Calculated properties

crystal, symmetry, case, method, remark, result, experiment
trigonal LaPbSbO6, P312, P = 10 GPa, BLYP, -, calculated min. direct gap 2.286 eV, -
orthorhombic gallium aluminum nitride (GaAlN2), Pmn21, under biaxial strain of -4.5% in the (001) plane, HSE, -, calculated min. direct gap 4.410 eV, -
monoclinic cesium potassium silver antimonide (CsKAgSb), P21/m, under biaxial strain of -1.2% in the (001) plane, HSE, -, calculated min. direct gap 1.688 eV; E_strain 0.573 meV/atom; direction-averaged in-plane stress σ_ip (positive for tension) -0.199 GPa, -
GaAlTe2, Pnma, -, HSE, -, calculated min. direct gap 1.892 eV, -
monoclinic Cd3Zn3S2Te4, Cm, -, GGA-PBEsol, doubtful: the gap is so narrow that the bands may be crossed or inverted, calculated min. direct gap 0.118 eV, -
rhombohedral chromic chloride, R-3c, -, HSE, -, calculated min. direct gap 2.998 eV; largest local spin magnetic moment μ_spin 2.863 μ_B, "CrCl3 (R-3): ordered moment = 2.86 μB (for Cr, at 5.5 K, by neutron diffraction, on a single crystal); CrCl3 (monoclinic layered, C2/m): optical gap = 3.1 eV (optical transmission)"
monoclinic zirconium trisulphide, P21/m, under biaxial strain of -1.2% in the (001) plane, rev-vdW-DF2, -, calculated min. direct gap 1.022 eV, "unstrained ZrS3 (ZrSe3 type, P21/m): smallest direct gap = 2.57 eV (single crystal, E perpendicular to b, optical absorption)"
orthorhombic magnesium zinc oxide (Mg3Zn2O5), Immm, P = 2 GPa, HSE, -, calculated min. direct gap 4.931 eV, -
trigonal GeSi2, P-3m1, -, B3PW91, -, calculated min. direct gap 2.376 eV, -
K2TlVSe4, I-42m, at 1 GPa, LMBJ, -, calculated min. direct gap 1.683 eV, -
hexagonal lithium calcium phosphide (LiCaP), P63/mmc, -, PBEsol+D3, -, calculated min. direct gap 1.297 eV, -
Sr4GeTeI2, P2/m, +1.5% uniaxial strain along [100], HSE, -, calculated min. direct gap 0.712 eV; E_strain 0.110 meV/atom; uniaxial stress (tension positive) 0.535 GPa, -
rhombohedral strontium bismuth zirconium oxide (SrBi2ZrO6), R3, P = 4 GPa, evGW@r2SCAN, -, calculated min. direct gap 4.423 eV, -
tetragonal magnesium zinc selenide (Mg4ZnSe5), I-4m2, -, rMGGAC, -, calculated min. direct gap 3.675 eV, -
rhombohedral strontium zirconium trioxide, R3c, -, Hartree-Fock, -, calculated min. direct gap 14.17 eV, -
rhombohedral Na2ScO6Br, R-3, -, DD-r2SCANH, -, calculated min. direct gap 4.118 eV, -